DFT results

We ran HSE06 on trigonal CoIr₂Si₂ [No. 164] and found that its bulk modulus is 251 GPa.
Experiment gives YSF (P63/mmc) a volume of 19.75 Å³/atom (diffraction). We ran PBEsol on monoclinic yttrium fluorosulfide [No. 12] and found that its volume is 18.9 Å³ per atom.
When monoclinic In₄TeS [No. 8] (1 + 1 superlattice) is calculated with PET-MAD-S 1.6 (machine-learned potential), the formation energy is -0.32 eV per atom.
When MgCdTe2 [P4/mmm] is calculated with PET-OMAD-S (machine-learned potential), the volume is 26.4 Å³ per atom.